Simulation summary

At the PBE level, an Y(Sr) center in strontium aluminum silicide (SrAl₂Si₂) in P3̄m1, #164 (1 in 6) shows an a-axis length of 4.211 angstrom, a unit-cell parameter c of 7.248 angstrom, an average distance from the dopant site to its 6 nearest neighbors of 3.048 angstrom and a per-atom volume change ΔV/V_0 of -2.308 %. At the PBE+D3(BJ) level, In₂Ga₂Se₃Te in P3m1, #156 shows an a-axis length of 3.967 angstrom and a unit-cell parameter c of 16.41 angstrom. According to PBEsol, GeSi₃O₈ in P2/m, #10 has an a-axis length of 4.248 angstrom, a b-axis length of 2.730 angstrom, a unit-cell parameter c of 8.520 angstrom, a ρ_calc of 4.788 g/cm³, a nearest-neighbor distance averaged over all atoms of 1.790 angstrom and a conventional unit cell angle β of 90.26 degrees. At the PBE+D3(BJ) level, a S(Se) center (site 2 of 5) in Mo₄Se₅Te₃ in P3m1, #156 (1 in 15) shows an a-axis length of 3.352 angstrom, a unit-cell parameter c of 26.09 angstrom, an average distance from the dopant site to its 3 nearest neighbors of 2.405 angstrom and a per-atom volume change ΔV/V_0 of -0.524 %. As measured, Ag5Pb2O6 (P-31m) has a = 5.941, c = 6.435 Å (diffraction). According to r²SCAN, silver lead oxide (Ag₅Pb₂O₆) in P3̄1m, #162 has an a-axis length of 5.948 angstrom and a unit-cell parameter c of 6.467 angstrom. At the PBEsol level, an Ir(Ru) center in titanium vanadium ruthenium carbide (TiVRuC) in P3̄m1, #164 (25% Ir) shows an a-axis length of 2.884 angstrom, a unit-cell parameter c of 13.01 angstrom, an average distance from the dopant site to its 12 nearest neighbors of 2.790 angstrom and a per-atom volume change ΔV/V_0 of 0.247 %. According to PBEsol, the Co-Pt-Ni compound Co₃Pt₂Ni₃ in Pmmm, #47 has an a-axis length of 3.587 angstrom, a b-axis length of 3.635 angstrom and a unit-cell parameter c of 7.191 angstrom. According to PBE, an As(Si) center in B20 CoSi (1 in 16) has an a-axis length of 4.444 angstrom, an average distance from the dopant site to its 13 nearest neighbors of 2.579 angstrom and a per-atom volume change ΔV/V_0 of 0.998 %. According to PBE+D3(BJ), Sb₂SeTe₂ in R3m, #160 has an a-axis length of 4.187 angstrom, a unit-cell parameter c of 29.02 angstrom, a ρ_calc of 6.532 g/cm³, a nearest-neighbor distance averaged over all atoms of 2.948 angstrom and an avg. interlayer spacing of 9.674 angstrom. At the r²SCAN level, the Ni-In-Bi compound Ni₃In₂Bi₂ in C2/m, #12 shows an a-axis length of 12.45 angstrom, a b-axis length of 4.189 angstrom, a unit-cell parameter c of 5.412 angstrom, a ρ_calc of 10.17 g/cm³, a nearest-neighbor distance averaged over all atoms of 2.678 angstrom and a conventional unit cell angle β of 107.7 degrees. When NbAs (I41md) is measured, a = 3.452, c = 11.68 Å (NbAs type) and the density is 7.93 g/cm³ (tetragonal). At the PBEsol level, NbAs in I41md shows an a-axis length of 3.438 angstrom, a unit-cell parameter c of 11.59 angstrom, a ρ_calc of 8.133 g/cm³, a nearest-neighbor distance averaged over all atoms of 2.602 angstrom and a smallest interatomic separation of 2.602 angstrom. According to r²SCAN, barium lead zirconium oxide (BaPbZr₂O₆) in Pmm2, #25 has an a-axis length of 4.188 angstrom, a b-axis length of 8.370 angstrom, a unit-cell parameter c of 4.221 angstrom, a ρ_calc of 6.990 g/cm³, a nearest-neighbor distance averaged over all atoms of 2.191 angstrom and a Pb–neighbour distance averaged over the 4 closest atoms of 2.533 angstrom.